Simulation summary

According to LDA, PbSnBr4 (No. 166) has an atomic volume of 32 Å^3/atom.
According to PET-OMat-S (machine-learned potential), InGaAlN3 (No. 156) (+2.25% biaxial strain parallel to (0001)) has an atomic volume of 13 Å^3/atom.
At the LDA level, rock-salt GeSe (Fm-3m) shows an atomic volume of 21 Å^3/atom. In experiments on GeSe (Pnma), the volume is 22.57 Å³/atom (diffraction).
According to PET-MAD-S 1.6 (machine-learned potential), Hg2AsI (No. 160) (+0.8% biaxial strain parallel to (0001)) has an atomic volume of 35 Å^3/atom.
At the rev-vdW-DF2 level, MnPSe3 (No. 12) shows an atomic volume of 23 Å^3/atom.
According to PBE+D3(BJ), hexagonal La2O3 (+1% biaxial strain parallel to (0001)) has an atomic volume of 17 Å^3/atom. In experiments on unstrained La2O3 (Ia-3), the volume is 18.62 Å³/atom (diffraction).
According to PBE, Cs2Zn3N2Te (No. 191) has an atomic volume of 31 Å^3/atom.
At the MACE-MPA-0 (machine-learned potential) level, TaNi2 (No. 139) (+0.75% biaxial strain parallel to (100)) shows an atomic volume of 13 Å^3/atom. Experiment gives unstrained TaNi2 (I4/mmm) a volume of 13.11 Å³/atom (diffraction).